DFT results

Formula; Symmetry; System; Method; Remark; Result; experiment
MgO; Fm-3m; (110) surface, 7.5 Å film; r2SCAN+D4; -; surface formation energy 2.64 J m-2; MgO (Fm-3m): mean surface energy 1 J/m² (298 K, in vacuum or inert gas)
ordered Mg0.5Zn0.5SiO3; R3; neutral missing magnesium atom, 40-atom cell, from the pure elements; GGA-PBEsol; -; defect formation energy 8.65 eV; -
In2TeSe; R3m; sheet, 1 layer; PBE+D3; doubtful; ionization energy 5.42 eV; -
In4AlP3As2; R3m; (11-20) surface, 8.4 Å film; GGA-PBE; -; surface formation energy 0.54 J m-2; -
wurtzite ZnO; P63mc; (10-10) surface, 8.5 Å film; HSE06@PBE; -; ionization energy 7.36 eV; ionisation energy 8 eV ((10-10) face)
Hf4AuCu(100) surface; C2/m; 22.9 Å film; revPBE; doubtful: it includes the strain energy of another functional's geometry; surface formation energy 2.80 J m-2; -
ordered Al0.625In0.375P0.375As0.25Sb0.375; Pm; -; vdW-DF-C09; doubtful: it includes the strain energy of another functional's geometry; energy relative to the composition-weighted average of In8P3As2Sb3 and Al8P3As2Sb3 in their Pm forms 14.36 meV atom⁻¹; -
ZrN(10-10) surface; P63/mmc; 8.2 Å film; GGA-PBEsol; -; surface formation energy 2.36 J m-2; -
Ti4C3N; R-3m; neutral missing carbon atom (site 2 of 2), 32-atom cell, from the pure elements; GGA-PBEsol; doubtful: it includes the strain energy of another functional's geometry; defect formation energy 1.04 eV; -
hcp Au(10-10) surface; P63/mmc; 20.2 Å film; GGA-PBE; -; "mean nearest-neighbour (NN) spacing 2.883 angstrom; film thickness (nucleus to nucleus) 18.10 angstrom; minimum interatomic distance 2.858 angstrom"; -
AlB2-type TaB2; P6/mmm; -; r2SCAN+rVV10; -; density of states within about 0.4 eV of the Fermi energy 0.299 states/eV per atom; -
PtTe; P63/mmc; -; GGA-PBEsol; -; "unit-cell parameter a 4.221 angstrom; unit-cell edge length c 5.547 angstrom; volumetric mass density 12.52 g/cm^3; mean nearest-neighbour (NN) spacing 2.789 angstrom; minimum interatomic distance 2.773 angstrom"; a = 4.14, c = 5.46 Å (NiAs type (B8))
NbN; I41md; sulfur replacing nitrogen, 1 in 18; GGA-PBE; -; "theoretical widest band gap in the vicinity of the Fermi level 0.270 eV; theoretical HOMO-LUMO gap 0.000 eV"; undoped NbN (phase not stated): band gap 0 eV (a metal, no gap)
CoCu; P63/mmc; -; GGA-PBEsol; -; "elastic stiffness constant C12 179.0 GPa; elastic stiffness constant C13 99.44 GPa; elastic stiffness constant C33 316.3 GPa; elastic stiffness constant C44 58.22 GPa"; -
MgHgZnTe3; P3m1; (11-20) surface, 9.0 Å film; PBE+D3; -; ionization energy 5.26 eV; -
Al2PAs; R3m; under +1.2% of biaxial strain in the (0001) plane ({111} on the underlying cubic axes); r²SCAN; -; "theoretical widest band gap in the vicinity of the Fermi level 1.832 eV; theoretical HOMO-LUMO gap 1.832 eV"; -